Formula  Symmetry  Case  Functional  Volume [Å³ per atom]  measured
10H-silicon carbide  P3m1  -  PET-MAD-S 1.6 (machine-learned potential)  10.4  volume = 10.34 Å³/atom (diffraction)
NiAs-type MoN  P63/mmc  -0.5% uniaxial strain along [0001]  MACE-MPA-0 (machine-learned potential)  10.3  unstrained MoN (P63mc): volume = 10.01 Å³/atom (diffraction)
omega-titanium  -  pressure: 6 GPa  GFN1-xTB (tight binding)  17.5  Ti (P63/mmc) at ambient pressure: volume = 17.66 Å³/atom (diffraction)
cubic MoW₃  Fm-3m  (001) biaxial strain, ε = -1%  PBEsol  15.4  -
tetragonal Y₃Ge₆N₁₁  P4bm  -  PET-OMAD-S (machine-learned potential)  13.3  -
hexagonal Ti₃Co₃Ge₂Si  P-62m  (0001) biaxial strain, ε = -0.5%  PBE  13.4  -
monoclinic SnSi₅C₆  Cm  (001) biaxial strain, ε = -1.2%  GFN1-xTB (tight binding)  11.4  -
tetragonal WO3  P4/ncc  -  PBEsol  13.6  volume = 13.74 Å³/atom (diffraction)
monoclinic Sn₂S₃Se  Cm  Cm-type ordering  PET-OMAD-S+D3(BJ) (machine-learned potential)  21.7  -
monoclinic Sr₂CoVO₆  Cm  -  PBE+U  12.0  -
rhombohedral GaAlSb₂  R3m  -  PET-OMAD-S (machine-learned potential)  28.8  -
zincblende aluminum antimonide  -  -  LDA  28.8  volume = 28.86 Å³/atom (diffraction)
fcc gold  -  -  LDA  16.9  volume = 16.96 Å³/atom (diffraction)
trigonal InGa₃Sb₄  P3m1  (0001) biaxial strain, ε = +1.5%  PBEsol  30.7  -
w-boron nitride  P6₃mc  (0001) biaxial strain, ε = +3%  GFN1-xTB (tight binding)  6.2  unstrained BN (F-43m): volume = 5.91 Å³/atom (diffraction)
rhombohedral InGa₄P₂Sb₃  R3m  (0001) biaxial strain, ε = +0.75%  PET-OMat-S (machine-learned potential)  27.7  -
KThCuS3  Cmcm  -  r²SCAN  25.1  -
In4TeSe2S  P3m1  -2.4% uniaxial strain along [1-100]  SevenNet-l3i5+D3(BJ) (machine-learned potential)  30.2  -
tetragonal LiAgIn₂S₄  I-4  -  PBEsol  23.1  -
rocksalt lithium bromide  Fm-3m  -  PBEsol  19.8  volume = 20.81 Å³/atom (diffraction)
orthorhombic SnSi₂O₆  C222  pressure: 7.5 GPa  SevenNet-l3i5 (machine-learned potential)  14.9  -
K2NaMoF6  Fm-3m  -  PBE  16.1  volume = 15.36 Å³/atom (diffraction)
Ge3Se2S4  P-1  -  PBE+D3(BJ)  20.3  -
trigonal Sr₆Cr₅PtO₁₈  P3m1  -  PBE+U  12.4  -